Simulation summary

Zr₈Ge₂C₇ (R3̄m, #166) | r2SCAN | net magnetization: 0.00 μB/atom
Al4Cr5Se12 (P2/m) | r²SCAN+U+rVV10 (remark: the magnetic order is undecided) | max. atomic moment: 3.61 μB | saturation magnetisation μ_0M_s: 0.44 T | absolute value of the spin polarization at EF: 100 % | E(lowest non-FM order) − E(FM): 0.0 meV per magnetic atom
Tl₅Te₃ (I4/mcm, #140) | r²SCAN+rVV10 | formation enthalpy: -0.34 eV/atom; vs experiment: formation enthalpy = -220 kJ/mol (experimental value quoted from earlier work)
Cu2Si3O7 (P21/m) | r²SCAN+U+rVV10 | shear modulus μ: 26 GPa | Young's modulus: 61 GPa